Computed values

Crystal & Symmetry & System & experiment & Functional & Computed band gap [eV] \\
\hline
Nb$_4$NiPt & P2/m & - & - & optPBE-vdW & 0.0 \\
Ta$_2$RuPt(001) surface & C2/m & 9.7 Å film & - & r2SCAN meta-GGA & 0.0 \\
YAlSi(10$\bar{1}$0) surface & P$\bar{6}$2m & 6.0 Å film & - & HSE06 hybrid DFT & 0.0 \\
Ir$_5$Rh$_4$(010) surface & Immm & 8.1 Å film & - & r2SCAN meta-GGA & 0.0 \\
W$_2$SnS$_4$Se$_2$ & P1 & - & - & rev-vdW-DF2 & 0.3 \\
Sr2PtAl & R3m & (11-20) surface, 10.8 Å film & - & optB88-vdW & 0.0 \\
MgTa$_2$Se$_2$S$_2$ & Pnnm & - & - & revPBE0 & 1.4 \\
Cu$_2$HfS$_3$ & P2$_1$/m & - & - & B1WC & 1.5 \\
Sn$_3$Si$_3$N$_8$ & Imm2 & - & - & rev-vdW-DF2 & 1.7 \\
KNbO$_3$ & R$\bar{3}$ & - & - & M08-SO & 8.7 \\
PbSnTe$_2$ & - & (11$\bar{2}$0) surface slab, about 9 Å thick ({110} on the underlying cubic axes) & - & HSE06 hybrid DFT & 1.0 \\
CuSe$_2$(0001) surface & P6$_3$/mmc & 9.7 Å film & bulk CuSe2 (Pa-3): band gap = 0 eV (a metal, no gap) & DFT (PBEsol) & 0.0 \\